PET-OMat-S+D3(BJ) (machine-learned potential) gives MgO (Fm-3m) a longitudinal speed of sound in a polycrystal of 9.554 km/s, a transverse speed of sound in a polycrystal of 5.967 km/s and an elastic Debye temperature of 929.5 K. In the lab, MgO (Fm-3m) shows a longitudinal speed of sound of 9.707 km/s (rock salt, 300 K, Hill average from single-crystal constants, ultrasonic pulse), a transverse speed of sound of 5.968 km/s (polycrystal, 99.95% dense, 295 K, ultrasonic interferometry) and a Debye temperature of 950 K (from elastic constants, approximate value). GGA-PBEsol predicts that ordered In0.5Al0.5P (#156) (-1.5% (0001) biaxial strain) has a longitudinal speed of sound in a polycrystal of 5.901 km/s, a transverse speed of sound in a polycrystal of 3.127 km/s and an elastic Debye temperature of 369.8 K. GGA-PBEsol predicts that Ga4SbN3 (#215) has a longitudinal speed of sound in a polycrystal of 5.300 km/s, a transverse speed of sound in a polycrystal of 2.571 km/s and an elastic Debye temperature of 349.1 K. GGA-PBEsol predicts that β-tin Ge has a longitudinal speed of sound in a polycrystal of 4.536 km/s, a transverse speed of sound in a polycrystal of 2.521 km/s and an elastic Debye temperature of 316.9 K. Experimentally, Ge (Fd-3m) has a longitudinal speed of sound of 5400 m/s (low frequency) and a transverse speed of sound of 3.18 km/s (298 K, quasi-isotropic). Experimentally, Ge (diamond, Fd-3m) has a Debye temperature of 370 K (0 K). LDA predicts that Y4P3S (#221) has a longitudinal speed of sound in a polycrystal of 6.375 km/s, a transverse speed of sound in a polycrystal of 3.791 km/s and an elastic Debye temperature of 452.9 K. PET-OMAD-S (machine-learned potential) predicts that rock-salt ScSb (#225) (at 1.5 gigapascals) has a longitudinal speed of sound in a polycrystal of 4.698 km/s, a transverse speed of sound in a polycrystal of 2.566 km/s and an elastic Debye temperature of 295.7 K. GGA-PBE gives rock-salt PbSe (#225) a longitudinal speed of sound in a polycrystal of 3.245 km/s, a transverse speed of sound in a polycrystal of 1.860 km/s and an elastic Debye temperature of 198.1 K. In experiments on it, the longitudinal speed of sound is 3200 m/s, or 3.2 km/s (300 K, ultrasonic pulse-echo), the transverse speed of sound is 1760 m/s (NaCl type) and the Debye temperature is 138 K (200 K, calorimetric). PET-OMAD-S (machine-learned potential) gives B1 RbBr a longitudinal speed of sound in a polycrystal of 2.506 km/s, a transverse speed of sound in a polycrystal of 1.408 km/s and an elastic Debye temperature of 136.3 K. Measurements on it find a longitudinal speed of sound of 2.585 km/s (rock salt, single crystal, 295 K, Hill average of single-crystal constants, ultrasonic pulse), a transverse speed of sound of 1.37 km/s (B1, polycrystal) and a Debye temperature of 134 K (rocksalt, calorimetric, low-temperature limit). PET-OMAD-S (machine-learned potential) predicts that TiRuIrAl (#216) has a longitudinal speed of sound in a polycrystal of 5.901 km/s, a transverse speed of sound in a polycrystal of 3.352 km/s and an elastic Debye temperature of 463.2 K. GGA-PBEsol predicts that Y3Mg2Tl (#164) has a longitudinal speed of sound in a polycrystal of 4.032 km/s, a transverse speed of sound in a polycrystal of 2.265 km/s and an elastic Debye temperature of 252.9 K. GGA-PBEsol predicts that antifluorite Na2Se (#225) (+2% (110) biaxial strain) has a longitudinal speed of sound in a polycrystal of 4.020 km/s, a transverse speed of sound in a polycrystal of 2.377 km/s and an elastic Debye temperature of 262.4 K. GGA-PBEsol predicts that α-Sn (-0.8% (110) biaxial strain) has a longitudinal speed of sound in a polycrystal of 3.593 km/s, a transverse speed of sound in a polycrystal of 1.970 km/s and an elastic Debye temperature of 200.6 K. In experiments on unstrained Sn (I41/amd), the longitudinal speed of sound is 3.32 km/s (298 K, rolled). In experiments on unstrained Sn (gray, Fd-3m), the Debye temperature is 210 K. In experiments on unstrained Sn (β-Sn (white), I41/amd), the transverse speed of sound is 1650 m/s (293 K).